Calculated properties

PET-OMAD-S (machine-learned potential) predicts that B<sub>2</sub>Al<sub>2</sub>N<sub>3</sub>P (Pmm2, No. 25) (remark: doubtful: the cell is unstable against strain in DFT) has a bulk elastic modulus of 200 GPa.
SevenNet-l3i5 (machine-learned potential) predicts that Ge2Si (Pmn21) has a bulk elastic modulus of 74 GPa.
PET-OMAD-S (machine-learned potential) predicts that SnZrMg<sub>4</sub>Si<sub>2</sub>N<sub>8</sub> (P1, No. 1) has a bulk elastic modulus of 140 GPa.
MACE-MPA-0 (machine-learned potential) gives NbZrBa<sub>2</sub>O<sub>6</sub> (P4/mmm, No. 123) a bulk elastic modulus of 151 GPa.
PET-MAD-S 1.6 (machine-learned potential) predicts that ordered Mo<sub>0.5</sub>W<sub>0.5</sub>S<sub>3</sub> (P4mm, No. 99) (remark: doubtful: it relaxed to a cell whose proportions differ from the given one's by over 8%) has a bulk elastic modulus of 45 GPa.
MACE-MPA-0 (machine-learned potential) gives β-MoSi<sub>2</sub> (P6<sub>2</sub>22, No. 180) a bulk elastic modulus of 261 GPa. As measured, MoSi2 (tetragonal, I4/mmm) has a bulk modulus of 188.7 GPa (298 K, sample density 5.966 g/cm3, about 95% dense).
DFT (PBEsol) predicts that ReW<sub>3</sub> (Immm, No. 71) has a bulk elastic modulus of 350 GPa.
SevenNet-0 (machine-learned potential) predicts that KTlSnF6 (P3m1) has a bulk elastic modulus of 24 GPa.
PET-OMat-S (machine-learned potential) gives ordered W<sub>0.5</sub>Mo<sub>0.5</sub>O<sub>3</sub> (P4/mmm, No. 123) a bulk elastic modulus of 206 GPa.
PBE+D3(BJ) predicts that As (C2/m, No. 12) has a bulk elastic modulus of 87 GPa. Measurements on As (R-3m) find a bulk modulus of 59 GPa.
vdW-DF-cx gives Si (Pm-3m) a bulk elastic modulus of 96 GPa. When Si (Fd-3m) is measured, the bulk modulus is 98 GPa (isothermal).
DFT (PBEsol) predicts that rock-salt VC (Fm-3m, No. 225) has a bulk elastic modulus of 329 GPa.
DFT (PBEsol) gives face-centered cubic Rh a bulk elastic modulus of 286 GPa. In experiments on it, the bulk modulus is 266.5 GPa (300 K).
PET-MAD-S 1.6 (machine-learned potential) predicts that Nb<sub>2</sub>TaC<sub>3</sub> (P-6m2, No. 187) has a bulk elastic modulus of 243 GPa.
WC gives ordered Mg<sub>0.75</sub>Hg<sub>0.25</sub>F<sub>2</sub> (C2/m, No. 12) a bulk elastic modulus of 73 GPa.
SevenNet-0 (machine-learned potential) predicts that TcTlO<sub>4</sub> (I4<sub>1</sub>/a, No. 88) has a bulk elastic modulus of 21 GPa.
SevenNet-l3i5 (machine-learned potential) gives TaYO<sub>4</sub> (Pmn2<sub>1</sub>, No. 31) a bulk elastic modulus of 100 GPa.
MACE-MPA-0 (machine-learned potential) gives Cu<sub>3</sub>Co (P-6m2, No. 187) a bulk elastic modulus of 137 GPa.
DFT (PBE) predicts that zinc-blende NbN has a bulk elastic modulus of 228 GPa. Experimentally, NbN (hexagonal epsilon, P63/mmc) has a bulk modulus of 373 GPa (ceramic, 300 K, ultrasonic measurements).
DFT (PBEsol) predicts that ScYSi<sub>2</sub>O<sub>7</sub> (C2, No. 5) has a bulk elastic modulus of 150 GPa.
DFT (PBEsol) gives pyrite-type CdS<sub>2</sub> a bulk elastic modulus of 75 GPa.
PET-MAD-S 1.6 (machine-learned potential) predicts that Zr<sub>2</sub>Ge<sub>2</sub>PI (P4mm, No. 99) has a bulk elastic modulus of 46 GPa.
DFT (LDA) gives wurtzite HgTe a bulk elastic modulus of 47 GPa. Experiment gives HgTe (4-coordinated) a bulk modulus of 42.3 GPa.
MACE-MPA-0 (machine-learned potential) gives Ni4In5Ga3 (P-43m) a bulk elastic modulus of 77 GPa.
DFT (PBEsol) gives YAgMg (P-62m) a bulk elastic modulus of 56 GPa.
PET-OMat-S (machine-learned potential) gives Pd<sub>2</sub>Pt<sub>2</sub>Co<sub>3</sub> (I4/mmm, No. 139) a bulk elastic modulus of 192 GPa.
vdW-DF-cx predicts that Au<sub>3</sub>NaSe<sub>2</sub> (P-3m1, No. 164) has a bulk elastic modulus of 29 GPa.
MACE-MPA-0 (machine-learned potential) gives CoNiCuAl3 (P3m1) a bulk elastic modulus of 164 GPa.
PET-OMAD-S (machine-learned potential) predicts that TiTa2Nb2N5 (I4/mmm) has a bulk elastic modulus of 302 GPa.
PBE+D3(BJ) gives AlGa<sub>3</sub>In<sub>2</sub>Sb<sub>6</sub> (P3m1, No. 156) a bulk elastic modulus of 47 GPa.
SevenNet-l3i5 (machine-learned potential) gives SbRuO3 (R3c) a bulk elastic modulus of 138 GPa.
PET-OMAD-S (machine-learned potential) predicts that WTaGe (P3m1, No. 156) has a bulk elastic modulus of 164 GPa.